First-principles data

When ZrCu in Pm-3m is calculated with r2SCAN, harmonic, the minimum optical phonon frequency at q = 0 (r2SCAN, imaginary given as negative) is 157 cm-1, the highest Γ-point phonon frequency without LO-TO splitting (r2SCAN) is 157 cm-1, the lowest cell-doubling phonon frequency (r2SCAN, negative if imaginary) is -40 cm-1, the softest unstable phonon frequency calculated with the r2SCAN functional (negative, or 0 if there is none) is -40 cm-1 and the highest frequency in the r²SCAN phonon dispersion is 206 cm-1.
When ZrCl2 in P63/mmc is calculated with HSE06+D3, the calculated lowest direct bandgap is 2.05 eV and the D_calc is 4.41 g/cm³.
We ran r2SCAN+rVV10 on MoO3 (molybdenum oxide) in Pm and found that its net spin moment is 0.00 μ_B/atom.
We ran Pollmann-Büttner model on r2SCAN+rVV10, with the ions' screening on Li2MgSnSe4 (lithium magnesium tin selenide) in I-42m and found that its direct exciton binding energy including phonon screening is 0.0637 eV and its direct exciton radius aX (lattice polarisation included) is 15.7 Å.
When LaAcI2 (lanthanum actinium iodide) in P-3m1 is calculated with r2SCAN+rVV10, the D_calc is 7.39 g/cm³, the decomposition energy (negative if stable) is 0 meV/atom, the cohesive energy of the solid is 4.00 eV per atom and the density of states at the Fermi level is 0.39 per eV per atom.
We ran r2SCAN+rVV10 on Cs2NiVI6 (cesium nickel vanadium iodide) in Fm-3m and found that its enthalpy of formation is -0.99 eV per atom.
When Sc2Zr2OSe6 in P-1 is calculated with r2SCAN+rVV10, the enthalpy of formation is -1.97 eV per atom.
We ran HSE06 hybrid DFT on Cs2GeI3Cl in Imm2 and found that its calculated lowest direct bandgap is 1.79 eV.
When GaAlO3 in R-3 is calculated with an optimally tuned hybrid (PBE-based, with a spin-orbit correction), the calculated difference between the minimum direct gap and the fundamental gap with the optimally tuned hybrid functional is 0.13 eV.
We ran r2SCAN meta-GGA on KCuO2 in Cmcm and found that its D_calc is 3.24 g/cm³, its decomposition energy (negative if stable) is -82 meV/atom and its cohesive energy of the solid is 3.77 eV per atom.
When SnO (tin oxide) in P2_13 is calculated with optB86b-vdW, the enthalpy of formation is -1.32 eV per atom. As measured, SnO (P4/nmm) has a formation enthalpy of -68.4 kcal/mol, or -1.48 eV/atom (single crystal, 298 K).
We ran r2SCAN meta-GGA on KNbO3 (potassium niobium oxide) in C2/m and found that its enthalpy of formation is -2.73 eV per atom. In experiments on KNbO3 (orthorhombic perovskite, Amm2), the formation enthalpy is -1336 kJ/mol (powder, 298 K, oxide melt solution calorimetry with thermochemical cycle).
We ran r2SCAN+rVV10 on Cs3Sn2Br9 in P-3m1 and found that its net spin moment is 0.00 μ_B/atom.
We ran r2SCAN meta-GGA on ScHfAsTe2 in R3m and found that its electrical resistivity at 300 K is 69.6 μΩ-cm.
When Na2Li2HfTe4 in C2/m is calculated with r2SCAN, of the electrons alone, the index of refraction (n) is 2.706 and the optical birefringence is 0.660.
We ran r2SCAN meta-GGA on the Co-Cu-Al compound CoCuAl2 in Cmme and found that its D_calc is 6.03 g/cm³, its cohesive energy of the solid is 4.30 eV per atom and its density of states at the Fermi level is 0.10 per eV per atom.
When GaBP2 in R3m is calculated with r2SCAN with independent particles and HSE06's gap, where absorption reaches 1 per μm (remark: by direct transitions alone, 1.62 eV above the indirect gap), the photon energy at which the absorption coefficient reaches 1 μm⁻¹ is 2.78 eV.
We ran DFT (PBEsol) on the Ba-Pd-Al compound BaPdAl in P4/nmm and found that its D_calc is 5.64 g/cm³ and its density of states at the Fermi level is 0.63 per eV per atom.
When U2Ru3Ga in R-3m is calculated with r2SCAN meta-GGA, the Fermi velocity is 2.33 10⁵ m/s.
We ran r2SCAN meta-GGA on La2FeN3 (lanthanum iron nitride) in Immm and found that its D_calc is 6.97 g/cm³, its decomposition energy (negative if stable) is -11 meV/atom and its cohesive energy of the solid is 5.68 eV per atom.
When Na2(BF4)(BH4) in P3m1 is calculated with HSE06 hybrid DFT, the calculated energy gap is 7.71 eV.
We ran r2SCAN+rVV10 on ZnWN2 (zinc tungsten nitride) in R3m and found that its enthalpy of formation is -0.49 eV per atom.
We ran r2SCAN meta-GGA on Ga2NbSbO8 in P2 and found that its enthalpy of formation is -2.17 eV per atom.
We ran r2SCAN+rVV10 on BiSiF6 in R32 and found that its enthalpy of formation is -2.82 eV per atom.